DFT results

Ga2Ge [No. 64] by r2SCAN -> volume 19.9 Å³/atom
Ca2ZrCrC2N2 [No. 194] by r2SCAN -> density 4.54 g/cm³, energy above competing phases 53 meV/atom, cohesive energy 5.69 eV/atom, states at Fermi level 0.13 per eV per atom
Cs2ErInBr4Cl2 [P21/c] by r2SCAN+rVV10 (remark: 4f moments left out) -> net moment 0.00 μB/atom
alpha-MnSO4 by r2SCAN+U -> density 3.44 g/cm³, energy above competing phases -140 meV/atom; vs measured: density = 3.47 g/cm³ (α, X-ray density, from lattice constants)
BaNi2Fe2N4 [No. 6] by r2SCAN -> energy of formation -0.27 eV/atom
TlTiF5 [Pnma] by HSE06 -> calculated least direct gap 5.03 eV
TiCr3B8 [No. 160] by r2SCAN -> shear modulus 232 GPa, Young's modulus 531 GPa
NiHf2O5 [Cmcm] by r2SCAN+U -> largest atomic moment 1.69 μB, magnetisation 0.00 T, lead of parallel spins over the best other order -2 meV per magnetic atom
MgNb2O6 [No. 136], spin polarization neglected by r2SCAN -> energy of formation -2.96 eV/atom; vs measured: MgNb2O6 (Pbcn): formation enthalpy = -2576 kJ/mol, or -2.966 eV/atom (powder, DSC heat of reaction of MgO with Nb2O5)
NiPd2O5 [P-3] by r2SCAN+U+rVV10 (remark: the magnetic order is undecided) -> net moment 0.08 μB/atom
In2C [No. 2] by r2SCAN -> calculated band gap 0.00 eV
Sr4Ca4Ti3Ge5O24 [No. 1] by HSE06 -> calculated least direct gap 4.40 eV, calculated band gap with spin-orbit coupling 4.39 eV